Simulation summary

| compound | space group | system | theory | remark | result | lab value |
|---|---|---|---|---|---|---|
| hexagonal NiS | - | - | r2SCAN+rVV10 | doubtful: it includes the strain energy of another functional's geometry | energy of formation -0.43 eV per atom | formation enthalpy -0.481 eV/atom (NiAs type, 298 K) |
| CuAu-type CuInS2 | - | - | r2SCAN+D4 | doubtful: it includes the strain energy of another functional's geometry | energy of formation -0.68 eV per atom | CuInS2 (I-42d): formation enthalpy -221.7 kJ/mol |
| MoAlN2 (molybdenum aluminum nitride) | P3m1, trigonal | - | r2SCAN | - | calculated band gap 0.00 eV | - |
| HfZrV2Si2Ge2 | Pmm2, orthorhombic | 2/2 superlattice | PBEsol | - | energy of formation -0.37 eV per atom | - |
| CsVBr3 (cesium vanadium bromide) | P63/mmc, hexagonal | - | PBEsol0 | not the ground state | net moment 0.60 μB per atom | - |
| PbSnF2I2 | P4mm, tetragonal | - | PBE0@PBE | - | calculated band gap 3.08 eV | - |
| InS | - | sheet, two layers, parallel, S over S | r2SCAN+D3(BJ) | - | calculated band gap 1.94 eV | - |
| CoNiSi2Ge2 | P4/mmm, tetragonal | 2/2 superlattice | AM05 | - | calculated band gap 0.00 eV | - |